First-principles data

Task: estimate the DFT-PBEsol result for TaCa₂O₃ in C2/m.
Answer: mass density 7.128 g/cm3, ⟨dNN⟩ 2.282 Å, a-axis length 5.473 Å, cell length b 3.173 Å, lattice constant c 8.294 Å and lattice parameter β (conventional cell) 90.09 deg

Task: estimate the r2SCAN+rVV10 result for Pb2Se3 in R-3m.
Answer: lowest optical phonon frequency at Γ (imaginary shown as negative) 36.90 cm⁻¹

Task: estimate the PET-OMAD-S (machine-learned potential) result for InAlS2 in Cc.
Answer: formation energy per atom -0.77 eV/atom

Q: What does r2SCAN50 give for InGa5PAs5 in Pmm2?
A: The calculated minimum vertical band gap is 3.547 eV.

Q: What does PET-OMat-S (machine-learned potential) give for PbTe in P6₃/mmc?
A: The lowest optical phonon frequency at Γ (imaginary shown as negative) is 25.28 cm⁻¹.

Q: What does SCAN+rVV10 give for BaGa2Si2 in P-3m1 (on the lattice of BaAl2Si2)?
A: The calculated Eg is 0.00 eV.

Task: estimate the DFT-r2SCAN result for RuSrP in P4/nmm (-0.8% isotropic strain within the (001) plane).
Answer: a-axis length 3.987 Å, lattice constant c 9.144 Å, mass density 5.018 g/cm3, ⟨dNN⟩ 2.615 Å, smallest first-neighbour distance of phosphorus 2.322 Å and distance from phosphorus to the furthest atom in its first coordination sphere 2.322 Å

Task: estimate the DFT (LDA) result for Pb2CdSn2S5 in R-3m.
Answer: lowest optical phonon frequency at Γ (imaginary shown as negative) 40.69 cm⁻¹

Task: estimate the PET-OMAD-S (machine-learned potential) result for VHf₃C₄ in Pm-3m (remark: without LO-TO splitting).
Answer: ω_max(Γ) 611 cm⁻¹

Q: What does DFT-HSE06 give for Rb2K2SrCa3Sb4 in Fmm2?
A: The calculated Eg is 2.02 eV.

Task: estimate the DFT (LDA) result for MnCuYGe₂ in I-4m2 (+1.5% axial strain in the [110] direction).
Answer: calculated Eg 0.00 eV

Q: What does SevenNet-0 (machine-learned potential) give for Ga₅P₄Bi in R3m?
A: The B0 is 57 GPa.

Q: What does r2SCAN+SOC give for HfZr2 in I4/mmm?
A: The calculated Eg is 0.00 eV.
In experiments on HfZr2 (phase not stated), the band gap is 0 eV (a metal, no gap).

Task: estimate the rVV10 result for 3R-MoS₂ (remark: without LO-TO splitting).
Answer: ω_max(Γ) 440 cm⁻¹
In experiments on MoS2 (P63/mmc), the highest zone-centre phonon is 470 cm⁻¹ (300 K, infrared reflectivity).

Task: estimate the PET-OMat-S (machine-learned potential) result for Pb₂Ge₂STe₃ in R3m (+3.6% isotropic strain within the (0001) plane) (remark: without LO-TO splitting).
Answer: ω_max(Γ) 181 cm⁻¹

Task: estimate the DFT-HSE06 result for ZnHg₂STe₂ in Cm (remark: doubtful: it includes the strain energy of another functional's geometry).
Answer: formation energy per atom -0.40 eV/atom